DFT results

| crystal | space group | system | theory | result | measured |
|---|---|---|---|---|---|
| CoGe2O6Rb | Cmcm, no. 63 | - | HSE06 | calculated Eg^dir 5.01 eV | - |
| AgCr2O7 | Cmcm, no. 63 | - | r2SCAN+U | magnetic moment 0.0 μ_B/atom | - |
| As2SiTh3 | P4/nmm, no. 129 | - | r2SCAN | majority-minus-minority spin polarisation of the current 0.0 % | - |
| MnAs2O6 | P-31m | - | spin-polarised G0W0@r2SCAN (with PBEsol+U's spin-orbit coupling added) | exchange splitting of the conduction band edge from G0W0 on top of r2SCAN including spin-orbit coupling 0.00 eV; r2SCAN+G0W0 band gap with SOC 4.24 eV; r2SCAN+G0W0+SOC separation between the conduction band edge and the lowest unoccupied d state 2.05 eV | - |
| C14 Co2Ta | - | - | r2SCAN | mass density 12.89 g/cm³; E_compound − E_competing phases 38 meV per atom; E_coh 5.90 eV per atom; total density of states (TDOS) at EF 1.11 per eV per atom | Co2Ta (α, MgZn2 type, P63/mmc): density = 12.73 g/cm³ (X-ray density, X-ray diffraction) |
| Cr2H13Li5 | C2/m, no. 12 | - | r2SCAN | mass density 1.67 g/cm³; E_coh 2.49 eV per atom | - |
| GaI7Te | Cm, no. 8 | - | r2SCAN+D4 | mass density 4.24 g/cm³; E_compound − E_competing phases 34 meV per atom | - |
| LuOs2Sc | Fm-3m, no. 225 | - | r2SCAN | calculated energy band gap 0.0 eV | - |
| Cr2F6Rb | Fm-3m, no. 225 | - | r2SCAN | mass density 3.93 g/cm³; E_coh 4.42 eV per atom; total density of states (TDOS) at EF 0.254 per eV per atom | - |
| Ag2F7K | C2, no. 5 | - | BEEF-vdW | mass density 3.47 g/cm³ | - |
| GePt2Sc | P63/mmc, no. 194 | - | r2SCAN | incompressibility 171 GPa | - |
| F3Na4O2Sc | P63mc, no. 186 | - | r2SCAN | heat of formation -3.0 eV per atom | - |
| H4Na2Pt | I4/mmm, no. 139 | - | r2SCAN | V/N 13 Å³/atom | volume = 13.49 Å³/atom (diffraction) |
| BaO6Sr5 | Cmmm, no. 65 | - | HSE06 | magnetic moment 0.0 μ_B/atom | - |
| BeCaLi2N2 | R-3m, no. 166 | - | a learned potential, harmonic, on a structure that the potential relaxed and DFT didn't | frequency of the softest zone-centre optic mode with a machine-learning interatomic potential (negative when imaginary) 241 cm-1; highest zone-centre mode wavenumber from an ML force field neglecting LO/TO splitting 1260 cm-1; lowest phonon frequency at cell-doubling wavevectors from a machine-learning potential (negative if imaginary) 82 cm-1; MLIP minimum phonon frequency ω_min (negative if imaginary, otherwise 0) 0 cm-1; maximum phonon frequency (machine-learning potential) 1337 cm-1; average vibrational frequency calculated with a machine-learned force field 428 cm-1 | - |
| Cu2GeO4 | I-42m, no. 121 | - | r2SCAN | highest magnetic moment on any atom 0.67 μ_B; magnetization 0.00 T; FM stabilisation energy against the most favourable competing order -10 meV per magnetic atom | Cu2GeO4 (I41/amd): ordered moment = 0.89 μB (for Cu, 2 K, neutron powder diffraction) |
| O11S2TeZn3 | P1, no. 1 | - | r2SCAN | mass density 4.23 g/cm³; E_compound − E_competing phases 50 meV per atom; E_coh 4.03 eV per atom | - |
| Ba2GaO6U | Fm-3m, no. 225 | - | r2SCAN+U | highest magnetic moment on any atom 0.89 μ_B; magnetization 0.00 T; FM stabilisation energy against the most favourable competing order -1 meV per magnetic atom | - |
| RbNi2Se2 | I4/mmm | double counting: fixed, kelvin: 600 | PBEsol+DMFT at 600 K with a fixed double counting, paramagnetic | paramagnetic DMFT band gap 0.0 eV; m*/m_DFT from DMFT 1.9; DMFT Sommerfeld coefficient Cel/T per formula unit 29.1 mJ/(mol K²); largest screened local moment along one axis from paramagnetic DMFT 0.4 μ_B; highest DMFT-calculated instantaneous local moment along the quantization axis 1.07 μ_B | RbNi2Se2 (I4/mmm): band gap = 0 eV (metallic, no gap) |
| Au2BaS4Si | I222, no. 23 | - | HSE06 | calculated energy band gap 1.7 eV | - |
| BiMn3Na3P2 | C2/m, no. 12 | - | r2SCAN+rVV10 | E_compound − E_competing phases 30 meV per atom | - |
| BeFe3Sc2 | P63/mmc, no. 194 | - | r2SCAN | V/N 14 Å³/atom | - |
| CsRhF4 | P4/mbm | - | r2SCAN+rVV10 | heat of formation -2.3 eV per atom | - |
| AsNaTi | P4/nmm, no. 129 | - | r2SCAN | V/N 21 Å³/atom | - |